Ca16Mg7FeBi16 (P1) | r2SCAN+rVV10 | volume: 30.7 Å³/atom
Zn15MgO16 (No. 8) | r2SCANh | volume: 11.7 Å³/atom
Zn5Mg2 (No. 191), without spin polarization | r²SCAN | volume: 16.1 Å³/atom
Ga3SiCN3 (No. 6) | r²SCAN | volume: 11.2 Å³/atom
Sr24Nb15O60(PO4) (R3m) | r²SCAN | volume: 15.5 Å³/atom
AgZn2BO4 (Pmn21) | r2SCAN+rVV10 | volume: 10.4 Å³/atom
BN (No. 187) | r2SCAN+rVV10 | volume: 8.8 Å³/atom [measured: BN (F-43m): volume = 5.91 Å³/atom (diffraction)]
Ag8Hf4SbO32P7 (No. 1) | r2SCANh | volume: 14.5 Å³/atom
AuSb4Te7 (P-3m1) | r2SCAN+D4 | volume: 31.2 Å³/atom
Zr23AgN12 (No. 25), without spin polarization | r²SCAN | volume: 16.1 Å³/atom
Sn3WO6 (C2/c) | r2SCAN+rVV10 | volume: 16.2 Å³/atom
Gd3AuO6 (P-1) | r²SCAN | volume: 14.1 Å³/atom [measured: volume = 14.15 Å³/atom (diffraction)]